Task: estimate the MGGAC result for rhombohedral NiO3Sn in R-3.
Answer: largest single-site spin moment (m_max) 1.732 μ_B

Q: What does mBJ give for LiFeO3 in R-3?
A: The largest single-site spin moment (m_max) is 2.374 μ_B.

Task: estimate the HSE06 result for orthorhombic ordered EuSe0.5Te0.5 in Pmmn.
Answer: largest single-site spin moment (m_max) 6.938 μ_B

Q: What does r2SCAN+rVV10 give for monoclinic CaFeOTe in P21/m (remark: doubtful: differences from other cells or methods may come from unequal k-meshes, smearings or other settings)?
A: The largest single-site spin moment (m_max) is 3.195 μ_B.

Task: estimate the r2SCANh result for monoclinic GdOSi in C2/m (-1% strain applied along the [11-20] axis).
Answer: largest single-site spin moment (m_max) 6.935 μ_B, strain energy Es 0.973 meV atom⁻¹ and uniaxial stress (tension positive) -1.752 GPa

Task: estimate the HSE06 result for RuAg3 in P-6m2 (on the lattice of RuRh3) (remark: doubtful).
Answer: largest single-site spin moment (m_max) 1.213 μ_B

Q: What does HISS give for orthorhombic BrCrS in Pmmn?
A: The largest single-site spin moment (m_max) is 2.898 μ_B.
As measured, BrCrS (Pmmn) has an ordered moment of 3.09 μB (orthorhombic FeOCl-type, for Cr, 1.8 K, neutron powder diffraction).

Q: What does mBJ give for tetragonal AgInMn2Te4 in I-42m (+1.5% equibiaxial strain in (001), other strain components zero)?
A: The largest single-site spin moment (m_max) is 4.197 μ_B.

Task: estimate the r2SCAN+SOC result for rhombohedral F6RbRu in R-3m.
Answer: largest single-site spin moment (m_max) 2.170 μ_B and maximum absolute local orbital moment 0.029 μ_B

Q: What does SOGGA11-X give for V2Se2BrCl in Pm?
A: The largest single-site spin moment (m_max) is 2.204 μ_B.

Q: What does rMS-RPBEl give for tetragonal Cs2F5Ni in P4/mmm (-3.6% strain applied along the [001] axis)?
A: The largest single-site spin moment (m_max) is 0.751 μ_B.

Task: estimate the LDA result for cubic Mg3NiO4 in Pm-3m (+3% strain applied along the [110] axis).
Answer: largest single-site spin moment (m_max) 1.101 μ_B

Task: estimate the r²SCAN result for monoclinic ordered MgScMo0.5W0.5O4 in C2/m (-1.5% strain applied along the [010] axis) (remark: not the ground state).
Answer: largest single-site spin moment (m_max) 1.601 μ_B, strain energy Es 1.829 meV atom⁻¹ and uniaxial stress (tension positive) -3.321 GPa

Q: What does RS-DDH give for rhombohedral Ga3GdO6 in R3 (+1.2% strain applied along the [0001] axis)?
A: The largest single-site spin moment (m_max) is 6.842 μ_B.

Q: What does LDA+U give for tetragonal Cu2O4Si in I-42d?
A: The largest single-site spin moment (m_max) is 0.691 μ_B.

Task: estimate the HSE06 result for tetragonal F5MoNa2 in P4/mmm (remark: not the ground state).
Answer: largest single-site spin moment (m_max) 1.918 μ_B